Computed values

rutile SnO2 (P4_2/mnm), uniaxially strained by +3.6% along [001] | DFT (r2SCAN) | strain energy: 14.69 meV/atom | applied uniaxial stress (σ > 0 for tension): 10.74 GPa
Na2POF5 (Imm2) | r2SCANh | theoretical minimum direct band gap: 6.440 eV
Pb2SnS3 (Immm), +1.5% isotropic strain within the (010) plane | hybrid DFT (HSE06) | theoretical band gap: 0.48 eV
Sc9NiPd2 (Immm) | DFT (PBEsol) | formation energy from the elements: -0.37 eV atom⁻¹
ordered ZnS0.5Se0.5 (R3m), +2% isotropic strain within the (0001) plane | DD-RSH-CAM | theoretical band gap: 3.02 eV
CaInGeH (P3m1) | SevenNet-l3i5 (machine-learned potential) (remark: doubtful: it relaxed to a cell whose proportions differ from the given one's by over 8%; without LO-TO splitting) | top zone-centre optical mode: 1044 1/cm
FeAs2 (I4/mcm) | PET-OMat-S (machine-learned potential) | formation energy from the elements: 0.05 eV atom⁻¹; vs measured: FeAs2 (Pnnm): formation enthalpy = -86 kJ/mol, or -0.2971 eV/atom (powder, high-temperature calorimetry by Stolyarova)
Mg2Sc6CO (Fm-3m) | DFT (r2SCAN) | cell volume per atom: 18.8 A^3/atom
InGaAlSb2As (Cc) | hybrid DFT (HSE06) | theoretical band gap: 1.10 eV
Mg2HfO4 (Pbam) | DFT (r2SCAN) (remark: without LO-TO splitting) | top zone-centre optical mode: 737 1/cm
SrNi2Ga3 (P6/mmm) | WC | cell volume per atom: 16.7 A^3/atom
Mg2BrI3 (Pm) | HSE06+BSE | refractive index n at 589 nm with electron-hole interaction: 2.209
Rb2MgSiS4 (I-42m) | BLYP | cell volume per atom: 28.1 A^3/atom
ordered Sr0.5Ca0.5BiO3 (R3), -1.5% isotropic strain within the (10-10) plane | DFT (r2SCAN) | static dielectric constant: 21.7
BaCdCu (P-6m2) | hybrid DFT (HSE06) | theoretical band gap: 0.00 eV
antiperovskite Mg3NSb | TASK | theoretical band gap: 2.16 eV; vs measured: Mg3NSb (Pm-3m): smallest direct gap = 1.3 eV (film, 295 K, optical absorption onset)